Computed values

Task: estimate the r²SCAN result for tetragonal NaMg2AlS4 (I-42m, no. 121) ((100) biaxial strain, ε = -1.2%).
Answer: unit cell dimension c 10.03 Å, ρ 2.100 g/cm3, average nearest-neighbor distance 2.357 Å, shortest Mg nearest-neighbour distance 2.455 Å, largest Mg–ligand distance in the first coordination shell 2.464 Å and strain component in the direction normal to (100) 1.261 %

Task: estimate the HSE result for Zr4N2AsSb (P-6m2).
Answer: V/N 16.4 Å^3/atom

Q: What does GGA-PBEsol give for monoclinic RbAuSeS2 (C2/c, no. 15)?
A: The effective mass of electrons is 0.48 m0.

Q: What does GGA-PBEsol give for orthorhombic NaCd2InSe2S2 (Fmm2, no. 42) (remark: without LO-TO splitting)?
A: The highest Γ-point phonon frequency is 301 cm^-1.

Q: What does vdW-DF3-opt1 give for orthorhombic MgY2Ni (Cmmm, no. 65)?
A: The N(E) within ~0.4 eV of EF is 0.793 states/eV per atom.

Q: What does r2SCAN+D3(BJ) give for monoclinic ZnHgSSe (Cc, no. 9)?
A: The ΔHf is -0.58 eV per atom.

Task: estimate the GW (G0W0 from PBE) result for RbScGeCl6 (P312) (-2.25% biaxial strain in the (10-10) plane).
Answer: calculated electronic band gap 5.75 eV

Q: What does MACE-MPA-0 (machine-learned potential) give for cubic BaSi2?
A: The ΔHf is -0.35 eV per atom.
When BaSi2 (Pnma) is measured, the formation enthalpy is -140 kJ/mol (powder, Knudsen effusion vapour pressures).

Q: What does HSE give for AlVO4 (C2/m)?
A: The ΔHf is -2.70 eV per atom.

Q: What does r²SCAN give for triclinic Hf2NbV5S12 (P1, no. 1) ((001) biaxial strain, ε = +1.2%)?
A: The E_strain is 2.291 meV per atom and the average in-plane stress (σxx + σyy)/2 (tensile > 0) is 1.504 GPa.

Task: estimate the HSE result for rhombohedral Cd3Zn4Se7 (R3m, no. 160).
Answer: lattice constant a 4.156 Å, unit cell dimension c 71.86 Å, ρ 5.338 g/cm3, average nearest-neighbor distance 2.515 Å, shortest Cd nearest-neighbour distance 2.611 Å and largest Cd–ligand distance in the first coordination shell 2.649 Å

Q: What does r²SCAN give for orthorhombic TiCoCuAl (Pmmm, no. 47)?
A: The N(E) within ~0.2 eV of EF is 0.725 states/eV per atom, the average Fermi velocity is 3.444 10⁵ m/s, the free-carrier plasma energy averaged over all directions is 4.676 eV and the direction-averaged ρλ is 9.279 10⁻¹⁶ Ω m².

Q: What does HSE give for rhombohedral BeZnS2 (R3m, no. 160) ((0001) biaxial strain, ε = -1.6%)?
A: The calculated Eg (direct) is 4.462 eV.

Q: What does GGA-PBEsol give for SrMg2Bi2 (I4/mmm) (-2% biaxial strain in the (001) plane) (remark: without LO-TO splitting)?
A: The highest Γ-point phonon frequency is 256 cm^-1.

Q: What does GGA-PBEsol give for tetragonal Ta5Fe (P4/mmm, no. 123)?
A: The N(E) within ~0.2 eV of EF is 0.821 states/eV per atom, the spin polarization ratio near the Fermi energy is 5.33 % and the largest atomic spin magnetic moment is 0.816 Bohr magnetons.

Task: estimate the LDA result for rhombohedral Cd3MnSe4 (R3m, no. 160) (remark: not the ground state).
Answer: ΔHf -0.45 eV per atom

Task: estimate the HSE06+D3 result for tetragonal FeO4 (I-42m, no. 121) (pressurized to 6 GPa) (remark: doubtful: two programs disagree under rVV10).
Answer: average nearest-neighbor distance 1.568 Å and average nearest-neighbor distance at the 4-coordinate Fe site 1.568 Å

Q: What does r²SCAN give for tetragonal Zr3Pd4Sb4 (I-42m, no. 121)?
A: The minimum optical phonon frequency ω_min at the Γ point (imaginary modes negative) is 93.75 cm^-1.

Q: What does OFR2 give for monoclinic YNi2B2 (C2/c, no. 15)?
A: The calculated electronic band gap is 0.00 eV.

Task: estimate the BLYP result for hexagonal Ti3Co2In3 (P-62m, no. 189) (remark: doubtful: it includes the strain energy of another functional's geometry).
Answer: ΔHf -0.13 eV per atom

Task: estimate the r²SCAN result for tetragonal TaNi (P4/nmm, no. 129) (ε_biax = +1.5% in the (001) plane, all other strains zero).
Answer: minimum optical phonon frequency ω_min at the Γ point (imaginary modes negative) 136.5 cm^-1

Task: estimate the HSE result for orthorhombic Hf3TiCN3 (Immm, no. 71).
Answer: calculated electronic band gap 0.00 eV

Task: estimate the GGA-PBEsol result for 2H-Au (+1% strain along the [11-20] axis, no transverse cell relaxation) (remark: doubtful: the k-mesh, or the interpolation on it, may be too coarse).
Answer: E_strain 1.305 meV per atom and uniaxial stress (+ tensile, − compressive) 2.409 GPa

Q: What does GGA-PBEsol give for orthorhombic MoNi (Pmma, no. 51) (with the lattice vectors of MoIr)?
A: The average nearest-neighbor distance is 2.687 Å and the average nearest-neighbor distance at the 12-coordinate Ni site is 2.732 Å.

Q: What does HSEsol give for hexagonal KGeAs (P63mc, no. 186) (with the lattice vectors of KGeP)?
A: The calculated Eg (direct) is 1.536 eV.

Task: estimate the HISS result for tetragonal Zr2Ge (I4/mcm, no. 140).
Answer: bulk modulus B 136 GPa

Task: estimate the vdW-DF result for orthorhombic CaLaGaSi (Amm2, no. 38).
Answer: calculated electronic band gap 0.00 eV

Task: estimate the GGA-PBEsol result for orthorhombic Ga3AlP2As2 (Pmm2, no. 25) (pressurized to 0.5 GPa) (remark: without LO-TO splitting).
Answer: highest Γ-point phonon frequency 422 cm^-1

Q: What does r²SCAN give for orthorhombic Cs2Se (Fdd2, no. 43)?
A: The V/N is 48.2 Å^3/atom.

Q: What does r2SCAN+rVV10 give for trigonal Ta2WZrSe8 (P3m1, no. 156)?
A: The ΔHf is -0.92 eV per atom.

Q: What does r²SCAN give for orthorhombic ordered Sn0.25Si0.25Ge0.5 (Pmn21, no. 31) (remark: doubtful: the gap is so narrow that the bands may be crossed or inverted)?
A: The calculated electronic band gap is 0.09 eV.

Task: estimate the rVV10 result for HfSn2Te6 (P-3m1) (+2% biaxial strain in the (0001) plane, other dimensions held) (remark: without LO-TO splitting).
Answer: highest Γ-point phonon frequency 156 cm^-1